Computed values

formula & space group & case & functional & calculated band gap [eV] & experiment \\
\hline
SrHfSn2O6 & F-43m & - & AM05 & 2.87 & - \\
Ge3 In2 S3 Te3 & R3m & - & HSEsol & 0.00 & - \\
KCu4S3 & P4/mmm & -2% biaxial strain in the (001) plane & DFT (LDA) & 0.00 & unstrained KCu4S3 (P4/mmm): band gap = 0 eV (metallic, no gap) \\
Hg2 S1 Te4 Zn3 & R3m & using the Cd$_3$Hg$_2$STe$_4$ cell parameters & vdW-DF3-opt2 & 0.00 & - \\
Cu3IrIn8 & Pm-3m & at 3 GPa & DFT-HSE06 & 0.00 & - \\
Cd2 S3 Se2 Zn3 & R3m & [0001] axis strained uniaxially by +0.8% & DFT-r2SCAN & 1.70 & - \\
Nb3TaMo4 & P4/mmm & - & DFT-HSE06 & 0.00 & - \\
Cd4 S3 Te3 Zn2 & Cm & biaxially strained by +1% in the (001) plane & DFT-HSE06 & 1.02 & - \\
C2H4N2Se2 & P21/c & on the lattice of C2H4N2S2 & HSE06+D3 & 2.61 & - \\
AlSI & P21/m & - & DD-RSH-CAM & 3.14 & - \\
Zn$_2$HgTe$_3$ (zinc mercury telluride) & P1 & [001] axis strained uniaxially by +2.4% & DFT-r2SCAN & 0.37 & - \\
Ba3 Cu6 Ge2 Si1 & C2/m & +2.25% equibiaxial strain in (001), other strain components zero & DFT-PBEsol & 0.00 & - \\
BaZrN$_2$ (barium zirconium nitride) & R-3m & - & DFT-PBEsol & 0.00 & BaZrN2 (P4/nmm): band gap = 1.97 eV (polycrystal, optical absorption edge) \\
In$_3$BiTe$_2$ (indium bismuth telluride) & I4/mmm & - & DFT-HSE06 & 0.00 & - \\
NbMo7 & P4/mmm & +1.2% shear strain between [100] and [001] & DFT-PBEsol & 0.00 & - \\
Br2 H2 Hf2 Se1 Te1 & Pm & - & evGW0@PBEsol & 2.49 & - \\
B2 IrAl & Pm-3m & +0.75% biaxial strain in the (111) plane & GW (G₀W₀@PBE) & 0.00 & - \\
gamma TiAl & - & [001] axis strained uniaxially by +0.5% & DFT-HSE06 & 0.00 & unstrained TiAl (phase not stated): band gap = 0 eV (metallic, no gap) \\
Li-Nb-Ir-Al compound LiNbIrAl & P-42m & biaxially strained by -0.8% in the (100) plane & HSEsol & 0.00 & - \\
Hf-Ti-Nb-Pb compound HfTiNbPb & P4mm & - & DFT-HSE06 & 0.00 & - \\
FePd$_6$Sb (iron palladium antimonide) & P4/mmm & biaxially strained by +1.5% in the (001) plane & DFT (LDA) & 0.00 & - \\
C4 Ge3 Si1 & P-6m2 & [11-20] axis strained uniaxially by +2% & CAM-B3LYP & 4.73 & - \\
Ba1 O8 P2 Se1 & C2/m & - & AM05 & 3.09 & - \\
Cd1 K2 S4 Si1 & I-42m & - & DFT (LDA) & 1.27 & - \\